[r2SCAN] VHf2NbC4 (space group Pmmm, #47): density of states N(E) averaged over approximately EF ± 0.4 eV = 0.365 states/eV per atom
[PBE] zinc blende aluminium antimonide, (110) facet, thickness t = 11.0 Å: IP = 4.83 eV; vs experimental value: ionisation energy 5.22 eV (single crystal, (110) face, 2e+17 carriers per cm³, 300 K, p-type, photoemission threshold)
[PBE+D3(BJ)] Bi2In2As3Br3 (space group Cm, #8), two-dimensional (2D) nanosheet, number of layers: 2: mean NN distance = 2.742 Å, geometric thickness (center to center of the outermost atoms) = 17.26 Å, average layer-to-layer distance = 10.00 Å
[PBE] Ru2CoNi (space group Pmmm), (110) surface, 8.4 Å film: magnetization M = 0.37 μB per atom
[PBEsol] Fe, (111) film, about 12 Å thick, with V for the outermost Fe (remark: doubtful): electron work function = 3.80 eV
[WC] Cu (copper) (space group Fm-3m, #225), (001) facet, thickness t = 19.6 Å: density of states N(E) averaged over approximately EF ± 0.2 eV = 0.324 states/eV per atom
[HSEsol] SnSSe (space group P3m1), under -1.2% of biaxial strain in the (0001) plane: theoretical largest energy gap near the Fermi level = 1.553 eV, theoretical energy gap between occupied and unoccupied states = 1.553 eV; vs experimental value: SnSSe (alloy, P-3m1): band gap 1.59 eV (nanostructure, diffuse reflectance)
[PBE] HfZrCu2Si4 (space group P4mm), neutral Si vacancy (site 3 of 3), 32-atom cell: density of states N(E) averaged over approximately EF ± 0.4 eV = 0.393 states/eV per atom
[PBEsol] NbWSi4, (100) film, about 8 Å thick ({001} on the underlying tetragonal axes), with Ge for the outermost Si: density of states N(E) averaged over approximately EF ± 0.2 eV = 0.589 states/eV per atom
[PBEsol] TiPdSi2 (space group P2_1/m, #11), (010) facet, thickness t = 7.0 Å: surface energy per unit area = 1.58 J m⁻²
[r2SCAN] ordered Sn0.125Ge0.25Si0.625 (space group Amm2, #38): incompressibility = 81 GPa
[HSE06] BiSbSeTe2, As substituting for Te (next to 2 Bi and 1 Sb) in a sheet, 1 in 8: electron work function = 5.46 eV
[PBEsol] Zn2HfSnO6 (space group R3, #146), Al_{Zn} center (site 1 of 2), 1/8 substitution: energy of substitution = -2.11 eV
[PBE] ordered AlAs0.75P0.25 (space group Pm, #6): a = 4.009 Å, b-axis length = 8.027 Å, unit cell dimension c = 5.667 Å, ρ = 3.311 g cm⁻³, mean NN distance = 2.436 Å, P–neighbour distance averaged over the 4 closest atoms = 2.406 Å
[PBEsol] K2H4PN (space group Pm, #6) (remark: doubtful: it includes the strain energy of another functional's geometry): ΔHf = -0.33 eV per atom
[PBE] Pd (palladium), (001)-oriented slab, t ≈ 14 Å, outermost Pd atoms replaced with Rh: density of states N(E) averaged over approximately EF ± 0.2 eV = 2.205 states/eV per atom
[PBE+U] TiGeSi2N4O2 (space group P1, #1) (remark: doubtful: it includes the strain energy of another functional's geometry): ΔE_mix vs. Cm GeSiN2O and Cm TiSiN2O = 26.55 meV atom⁻¹
[PBEsol] AgCu2Sn (space group P2_1/m, #11): density of states N(E) averaged over approximately EF ± 0.2 eV = 0.280 states/eV per atom
[PBEsol+D3] ordered Ge1.5SnSi0.5N4 (space group Pm, #6): volume = 13.4 Å³/atom
[LDA] InAs (indium monoarsenide), (001)-oriented slab, t ≈ 14 Å, outermost As atoms replaced with N: electron work function = 4.86 eV
[PBEsol] FePdSi4 (space group R-3m), Ni substituting for Pd, 1 in 4: density of states N(E) averaged over approximately EF ± 0.4 eV = 0.456 states/eV per atom
[PBE] WTiRu2O8 (space group Cmm2, #35), F_{O} center (site 1 of 4), doped with 6.25% fluorine: a = 6.682 Å, b-axis length = 6.859 Å, unit cell dimension c = 5.774 Å, average of the 3 shortest interatomic distances from the doping site = 2.185 Å, relative variation of the volume per atom = 1.370 %
[WC] bcc wolfram: density of states N(E) averaged over approximately EF ± 0.2 eV = 0.470 states/eV per atom, ⟨vF⟩ = 8.062 10⁵ m/s
[LDA] ordered TiS0.5Te1.5, two-dimensional (2D) nanosheet: mean NN distance = 2.579 Å, geometric thickness (center to center of the outermost atoms) = 3.666 Å, a = 6.995 Å, Te–neighbour distance averaged over the 3 closest atoms = 2.727 Å
[PBE+D4] AgH (silver monohydride) (space group P3m1, #156): theoretical largest energy gap near the Fermi level = 0.868 eV, theoretical energy gap between occupied and unoccupied states = 0.868 eV
[PBEsol] β-Ag2Te (space group P21/c), (001) surface, 15.2 Å film: surface energy per unit area = 0.49 J m⁻²
[PBEsol] FeB (iron monoboride) (space group Pnma, #62), (001) facet, thickness t = 5.9 Å: electron work function = 4.83 eV; vs experimental value: FeB (Pnma): work function 3.6 eV
[PBEsol] SnGe4C (space group P3m1), (11-20) surface, 5.8 Å film: electron work function = 4.29 eV
[r2SCAN] VTaC2 (space group R-3m, #166), Ti_{Ta} center, 1/7 substitution (remark: doubtful: it includes the strain energy of another functional's geometry): energy of substitution = -0.98 eV
[r2SCAN] NiCu6 (space group C2/m, #12): a = 8.351 Å, b-axis length = 2.527 Å, unit cell dimension c = 7.526 Å, ρ = 9.242 g cm⁻³, mean NN distance = 2.499 Å, conventional unit cell angle β = 95.55 deg
[WC] AgAu2 (space group Immm, #71), (010) facet, thickness t = 8.2 Å: density of states N(E) averaged over approximately EF ± 0.2 eV = 0.275 states/eV per atom
[PBEsol] Pb2SnSe3 (space group P-3m1, #164), (11-20) facet, thickness t = 6.4 Å: surface energy per unit area = 0.56 J m⁻²